Calculated properties

SnIn5Y2 (Pbam, No. 55); r²SCAN; atomic volume 25 Å³ per atom
Ga8Au2Pt3 (Cmmm, No. 65); r²SCAN; atomic volume 17 Å³ per atom
In3Zr (Pm-3m, No. 221); r²SCAN; atomic volume 22 Å³ per atom
linnaeite (Co3S4); r²SCAN; atomic volume 15 Å³ per atom; vs experiment: volume 14.84 Å³/atom (diffraction)
IrMnSrSi2 (I-4m2, No. 119); r²SCAN; atomic volume 18 Å³ per atom
C24H20Cl2O2 (P-1, No. 2); r2SCAN+rVV10; atomic volume 10 Å³ per atom; vs experiment: volume 10.53 Å³/atom (293 K, diffraction)
PuLi2Cl8 (C2/m, No. 12); r2SCAN+rVV10; atomic volume 28 Å³ per atom
Pt2Rh4Mo (P1, No. 1); r²SCAN; atomic volume 14 Å³ per atom
Ba2CeThO6 (P21/c); r²SCAN; atomic volume 18 Å³ per atom
Cu12Mo3O16(SO4)5 (Pm); r²SCAN; atomic volume 12 Å³ per atom
ScSe (P63/mmc); r²SCAN; atomic volume 21 Å³ per atom; vs experiment: ScSe (Fm-3m): volume 20.09 Å³/atom (diffraction)
KCO2N3 (P21/c, No. 14); r²SCAN; atomic volume 15 Å³ per atom
Zn5Hf4Y (P4/mmm, No. 123); r²SCAN; atomic volume 18 Å³ per atom
AlAgNa2P2 (Ibam, No. 72); r²SCAN; atomic volume 20 Å³ per atom
CaRb4F6 (R-3c, No. 167); r²SCAN; atomic volume 20 Å³ per atom
Sr2BaTeO6 (R-3, No. 148); r²SCAN; atomic volume 16 Å³ per atom